As measured, unstrained LiZnP (F-43m) has a volume of 16.08 Å³/atom (diffraction).
Task: estimate the PBEsol result for Nowotny–Juza lithium zinc phosphide (+1% [001] uniaxial strain).
Answer: V/N 15.2 Å^3/atom

Q: What does PET-OMAD-S+D3(BJ) (machine-learned potential) give for orthorhombic ordered W0.5Mo0.5Se2 in No. 59 (-4.5% [001] uniaxial strain) (remark: without LO-TO splitting)?
A: The highest phonon wavenumber at q = 0 (without LO–TO splitting) is 353 cm^-1.

Q: What does SevenNet-l3i5 (machine-learned potential) give for tetragonal Ca2CuFeO4 in No. 123 ((001) biaxial strain, ε_∥ = +3.6%, ε_⊥ = 0)?
A: The strain energy E_s is 37.13 meV per atom and the mean in-plane stress (negative in compression) is 12.64 GPa.

Task: estimate the PBEsol result for Mo7W in Im-3m (-2% uniaxial strain along [001]).
Answer: volumetric mass density 11.65 g/cm3, mean nearest-neighbor separation 2.706 Å, minimum first-shell distance around Mo 2.706 Å, longest Mo–X distance (X = first-shell neighbor) 2.706 Å and average lateral strain 0.533 %

Q: What does PBE give for monoclinic ordered Sc0.625Al0.375N in No. 6 (-0.8% (001) biaxial strain)?
A: The calculated minimum direct band gap is 0.460 eV.

Task: estimate the LDA result for tetragonal Sr2RuNbO6 in No. 87.
Answer: magnetic moment per atom 0.10 Bohr magnetons per atom

Q: What does TPSS give for tetragonal Mn6Mg2CN in No. 123?
A: The density of states N(E) averaged over approximately E_F ± 0.2 eV is 0.871 states/eV per atom, the DOS spin polarization near E_F is -39.20 % and the largest single-site spin moment (m_max) is 2.256 μ_B.

Q: What does PBEsol give for monoclinic lanthanum scandate in No. 12 (-0.5% (100) biaxial strain)?
A: The CBM effective mass is 1.01 m_e.

Measurements on Si0.5Ge0.5 (diamond-type random alloy, Fd-3m) find a highest zone-centre phonon of 490 cm⁻¹ (film, 300 K, Raman scattering).
Q: What does GFN1-xTB (tight binding) give for rhombohedral ordered Si0.5Ge0.5 in No. 160 ((0001) biaxial strain, ε_∥ = +2.4%, ε_⊥ = 0) (remark: without LO-TO splitting)?
A: The highest phonon wavenumber at q = 0 (without LO–TO splitting) is 362 cm^-1.

Q: What does PBE+D3(BJ) give for RbBiO2 in R-3m?
A: The orientationally averaged effective hole mass (harmonic average) is 1.835 m_e.

Q: What does LDA give for hexagonal RuIr in No. 187?
A: The density of states N(E) averaged over approximately E_F ± 0.2 eV is 0.910 states/eV per atom, the average Fermi velocity is 5.335 10⁵ m/s, the direction-averaged Drude plasma frequency is 8.198 eV, the Drude ħω_p (ab-plane component) is 8.245 eV, the intraband plasma energy for polarisation parallel to the c axis is 8.102 eV and the (ρλ)_avg over directions is 4.970 10⁻¹⁶ Ω m².

Q: What does HSE06 give for rhombohedral potassium hexafluoroarsenate in No. 148?
A: The calculated energy gap is 7.61 eV.